DFT results

Compound  Space group  Case  experiment  Functional  Result
NaTh3  No. 221  Y at the Na position, 1 out of 8  -  r²SCAN  lattice constant a 5.032 Å; mean distance from the doped site to its 12 nearest neighbours 3.556 Å; change in volume per atom 0.482 %
Ti2CN  No. 166  -  -  GGA-PBE  lattice constant a 3.032 Å; lattice constant c 14.89 Å
Sn2GeSi  R3m  -  -  GGA-PBEsol  lattice constant a 4.246 Å; lattice constant c 21.32 Å; density 5.060 g/cm³; mean distance to the nearest neighbour 2.578 Å; shortest distance between two atoms other than H 2.543 Å
CsBi2  No. 227  -  a = 9.746 Å (C15)  GGA-PBEsol  lattice constant a 9.621 Å
A15 trivanadium silicide  -  As at the Si position, doped with 25% arsenic  -  GGA-PBE  lattice constant a 4.711 Å; mean distance from the doped site to its 12 nearest neighbours 2.662 Å; change in volume per atom 0.564 %
GaAlAs2  No. 156  Zn at the Ga position (site 2 of 3), 1 out of 9  -  GGA-PBEsol  lattice constant a 3.988 Å; lattice constant c 19.82 Å; mean distance from the doped site to its 4 nearest neighbours 2.440 Å; change in volume per atom -0.224 %
RbLuS2  No. 166  -  a = 3.991 Å (X-ray diffraction)  r²SCAN  lattice constant a 3.979 Å; lattice constant c 22.92 Å
orthorhombic lead(II) oxide  -  -  a = 5.893, b = 5.49, c = 4.753 Å (orthorhombic beta, powder, 295 K, Pbcm setting, neutron diffraction, on the paper's own axes), density = 9.641 g/cm³ (massicot, 300 K, X-ray cell volume)  r2SCAN+rVV10  lattice constant a 5.930 Å; lattice constant b 5.509 Å; lattice constant c 4.706 Å; density 9.644 g/cm³; mean distance to the nearest neighbour 2.226 Å; mean spacing of the layers 5.930 Å